Computed values

tetragonal AgCuAl2Te4 (I-4, No. 82), (100)-plane biaxial strain: +3%; r²SCAN; volume 29.7 Å³/atom
CuInSn (R-3m); r²SCAN; resistivity from phonons at 300 K (in the basal plane) 8.618 μΩ cm; resistivity from phonons at 300 K (along c) 8.094 μΩ cm; electron-phonon coupling constant λ 0.401; electrons' mean free path at 300 K 13.79 nm
M'-type LuTaO4; PBEsol; volume 11.8 Å³/atom; vs expt.: volume = 11.92 Å³/atom (diffraction)
rhombohedral In2Al5As6Sb (R3m, No. 160), -2.25% equibiaxial strain in (0001), other strain components zero; rev-vdW-DF2; calculated band gap 0.00 eV
antiperovskite Mn4N (Pm-3m), at 6 GPa; r²SCAN; density of states within about 0.2 eV of the Fermi level 0.915 states/eV per atom; spin polarisation near the Fermi level -31.90 %; largest spin moment on one atom 3.904 μB; vs expt.: Mn4N (Pm-3m) at ambient pressure: ordered moment = 3.9 μB (for Mn, corner Mn site)
Rb2Mg2PBi (P4mm); HSE06; calculated band gap 1.22 eV
tetragonal In3NbTe2 (I4/mmm, No. 139); MACE-MPA-0 (machine-learned potential) (remark: doubtful: it relaxed to a cell whose proportions differ from the given one's by over 8%); shear modulus (Hill average) 14.80 GPa; Young's modulus (Hill average) 39.41 GPa; elastic constant C11 82.75 GPa; elastic constant C12 68.10 GPa; elastic constant C13 17.62 GPa; elastic constant C33 37.72 GPa
tetragonal Cs2Li4Br5Cl (I-42m, No. 121), at p = 1.5 GPa; HSE06+BSE; refractive index at 589 nm with excitons 1.865
trigonal CaMg2Al6C6 (P-31m, No. 162); DSH; calculated band gap 2.47 eV
trigonal AlBPSb (P3m1, No. 156), +2% equibiaxial strain in (0001), other strain components zero; PBEsol+SOC; energy relative to the unstrained cell 10.51 meV/atom; mean in-plane stress, positive in tension 4.202 GPa
trigonal InAl2As2Bi (P3m1, No. 156); PBEsol0; calculated smallest direct gap 0.824 eV
Mg3PbSe4 (I-42m); PBEsol; elastic constant C33 47.74 GPa; elastic constant C44 5.91 GPa; Poisson's ratio (Hill average) 0.429; longitudinal speed of sound in a polycrystal 3.473 km/s; transverse speed of sound in a polycrystal 1.223 km/s; elastic Debye temperature 134.8 K